GeBi<sub>2</sub>S<sub>2</sub>Te<sub>2</sub> in R3m, rhombohedral by r²SCAN => theoretical smallest direct gap 0.239 eV
NbLi<sub>2</sub>AsO<sub>6</sub> in R3, rhombohedral, -1.5% uniaxial deformation along [0001] by GGA-PBEsol => theoretical smallest direct gap 3.029 eV
w-BN in P63mc, -1.2% biaxial strain in the (0001) plane by non-SCC DFTB (tight binding) => theoretical smallest direct gap 8.628 eV; vs experiment: BN (hexagonal (h-BN), P63/mmc): smallest direct gap 6.45 eV (film, doped, 300 K, photocurrent excitation spectroscopy)
cadmium tantalum oxide Cd<sub>2</sub>Ta<sub>2</sub>O<sub>7</sub> in Fd-3m, cubic, +1% uniaxial deformation along [110] by HSE06@PBE => theoretical smallest direct gap 4.062 eV